Calculated properties

At the HSE06 hybrid DFT level, PdAg₂O₂ (space group Immm) (-2% biaxial strain parallel to (010)) shows a computed bandgap of 1.15 eV.

At the DFT-LDA level, BiScO₄ (space group Cmmm) shows a computed lowest direct band-gap energy E_dir of 0.429 eV.

At the DFT (PBEsol) level, Au₂TlPO₄ (space group I4̄2m) shows a computed bandgap of 0.51 eV.

According to PBE0, ZnCoSr₂O₂Se₂ (space group P3m1) has a largest on-site spin moment of 2.583 Bohr magnetons.

At the RPA@r²SCAN level, Ti₂N₂S (space group P3̄m1) shows a ΔHf of -1.42 eV per atom.

According to PET-MAD-S 1.6 (machine-learned potential), Nb₂SnO₆ (space group C2/c) (-3.6% [100] uniaxial strain) has a volume of 12.8 Å3/atom. Measurements on unstrained Nb2SnO6 (C2/c) find a volume of 12.87 Å³/atom (diffraction).

At the r2SCAN meta-GGA level, MnB (space group Cmcm) (-0.8% biaxial strain in the (010) plane) shows a magnetic moment of 1.00 Bohr magnetons per atom. Measurements on unstrained MnB (Cmcm) find a saturation moment per atom of 0.77 μB (10 K, vibrating-sample magnetometry).

According to HSE06 hybrid DFT, LaPt2SbAs (space group P4/nmm) has a mean density of states in a window of roughly ±0.2 eV centred on EF of 0.238 states/eV per atom.

According to BEEF-vdW, ZrCdSi₂O₇ (space group C2) has a computed bandgap of 3.93 eV.

At the HISS level, Al₅Co₆Nb (space group Cmmm) shows a computed bandgap of 0.00 eV.

At the GLLB-SC level, GeCl₃ (space group R3̄) (pressurized to 2 GPa) shows a computed bandgap of 5.50 eV.

At the r²SCAN+SOC level, YSiGe (space group P-6m2) (P-6m2 order with 33% unlike pairs) shows a volume of 20.4 Å3/atom.

According to r2SCAN meta-GGA, Pt₃Se₄ (space group C2/m) has a ΔHf of -0.22 eV per atom.

At the mBEEF level, HfMn₂TeO₈ (space group Cmmm) (antiferromagnetic order between adjacent (001) planes) shows a volume of 11.6 Å3/atom.

According to HSE12s, ZnSbAs (space group P2₁3) (pressurized to 1 GPa) has a mean density of states in a window of roughly ±0.4 eV centred on EF of 0.465 states/eV per atom.

According to DD-RSH-CAM, SnMg₂SiAs₄ (space group I4̄) (-2% biaxial strain parallel to (100)) has a strong optical absorption onset E_onset at 10 μm⁻¹ of 2.442 eV, a reflectance R at λ = 589 nm of 32.42 %, a n at 589 nm of 3.641, an extinction coefficient at 589 nm of 0.117, a n at 193 nm of 1.676 and an extinction coefficient at 193 nm of 2.428.

At the DFT-LDA level, ZnHg₄Se₄Te (space group Imm2) (remark: doubtful: it includes the strain energy of another functional's geometry) shows a ΔHf of -0.19 eV per atom.

At the r2SCAN meta-GGA level, ZrNbN₂ (space group C2/m) shows a volume of 11.4 Å3/atom.

At the PET-OMAD-S (machine-learned potential) level, AuSrAs (space group P6̄m2) (under biaxial strain of +2.4% in the (0001) plane, other dimensions fixed) shows a strain energy of 16.36 meV/atom and a mean in-plane normal stress in the tension-positive convention of 4.221 GPa.

According to DFT (PBEsol), chalcopyrite SnZnP₂ (space group I4̄2d) has a volume of 22.3 Å3/atom.

At the PET-OMAD-S (machine-learned potential) level, Sn₄Cd₂La₃ (space group C2/m) shows a bulk modulus K of 53 GPa.

At the r2SCAN meta-GGA level, Nb2RuCo3 (space group R-3m) (+1.5% biaxial strain in the (0001) plane) shows a lattice strain Δd/d0 of the (0001) planes of -1.286 %.

According to DFT-LDA, TaIrCo4 (space group F-43m) (+0.75% biaxial strain in the (001) plane) (remark: doubtful) has a volume of 11.6 Å3/atom.

At the DFT (PBEsol) level, InAl₅As₃Bi₃ (space group P3m1) shows a GH of 26.07 GPa, a VRH-averaged elastic modulus E of 67.01 GPa, an elastic stiffness constant C11 of 90.17 GPa, an elastic stiffness constant C12 of 36.21 GPa, an elastic stiffness constant C13 of 28.41 GPa and an elastic stiffness constant C33 of 102.0 GPa.

At the DFT (PBEsol) level, CsIBr₆ (space group P1̄) (remark: doubtful) shows an electron band mass of 0.72 m₀.

According to DFT-LDA, MgNi₇ (space group Fm3̄m) has a magnetic moment of 0.35 Bohr magnetons per atom.

At the DD-r²SCANH level, WSBr₄ (space group P1̄) (pressurized to 1 GPa) shows a computed bandgap of 2.53 eV.

According to r2SCAN meta-GGA, Nb₇Ta₄ (space group P1̄) (-1.5% biaxial strain parallel to (001)) has a longest Nb–neighbour distance in the first coordination sphere of 2.918 Å and a lattice strain Δd/d0 of the (001) planes of 2.030 %.

At the PET-OMat-S (machine-learned potential) level, Au3CoSn3 (space group R-3) shows an elastic stiffness constant C11 of 58.16 GPa, an elastic stiffness constant C12 of 108.4 GPa, an elastic stiffness constant C13 of 58.93 GPa, an elastic stiffness constant C33 of 109.5 GPa and an elastic stiffness constant C44 of 9.05 GPa.

At the rVV10 level, MoHf₄S₈Te₂ (space group P3m1) shows a volume of 23.4 Å3/atom.

At the HSE06 hybrid DFT level, Pt₃Nb (space group Pm3̄m) shows a lowest zone-center optical phonon frequency (negative if imaginary) of 105.7 1/cm.

According to DFT (PBEsol), NbZrO₄ (space group R3̄m) has a volume of 10.5 Å3/atom.